{"compound": "Li4InVO6", "space_group": "Cm", "system": "-1% biaxial strain in the (001) plane", "method": "GGA-PBE", "theoretical band gap [eV]": 2.45}
{"compound": "Hg₂STe", "space_group": "Ima2", "method": "GGA-PBEsol", "density of states within about 0.2 eV of the Fermi level [states/eV per atom]": 0.389}
{"compound": "Se₂Zr", "system": "sheet", "method": "HSE06@PBE", "theoretical band gap [eV]": 1.71}
{"compound": "CHfNZr", "space_group": "R3m", "system": "+3% biaxial strain in the (0001) plane", "method": "GGA-PBEsol", "volume [Å³ per atom]": 12.5}
{"compound": "2H-CSi", "space_group": "P6₃mc", "system": "+3.38% shear strain between [0001] and [1-100]", "method": "revPBE", "lowest optical phonon at the zone centre (negative if imaginary) [cm⁻¹]": 256.3, "mean electronic relative permittivity": 7.116, "long-wavelength refractive index (mean over directions)": 2.668, "measured": "unstrained CSi (2H, P63mc): refractive index = 2.6686 (at 500 nm); unstrained CSi (P63mc): electronic permittivity = 6.51 (in the basal plane, long-wavelength limit of Cauchy fit to measured indices)"}
{"compound": "CNb₂S₂", "system": "sheet", "method": "r²SCAN", "density of states within about 0.2 eV of the Fermi level [states/eV per atom]": 0.272}
{"compound": "thortveitite-type Mn2P2O7", "space_group": "C2/m", "system": "-0.5% biaxial strain in the (100) plane", "method": "r²SCAN", "net moment [μB per atom]": 0.91}
{"compound": "MgZnSe2", "space_group": "P3m1", "system": "+1.6% biaxial strain in the (0001) plane, other dimensions held", "method": "GGA-PBE", "theoretical smallest direct gap [eV]": 1.444}